Calculated properties

crystal & symmetry & case & functional & remark & result & observed \\
\hline
sinoite (Si$_2$N$_2$O) & - & biaxial ε$_∥$ = +1.2%, (010) plane & PBEsol & - & hole mass (harmonic mean over directions) 2.070 m_e; energy relative to the unstrained cell 3.407 meV/atom; mean in-plane stress, positive in tension 4.009 GPa & - \\
rocksalt ZnTe & Fm$\bar{3}$m, no. 225 & - & PBEsol & without LO-TO splitting & highest zone-center phonon frequency 88 cm-1 & ZnTe (F-43m): highest zone-centre phonon = 176.8 cm⁻¹ (inelastic neutron scattering at room temperature) \\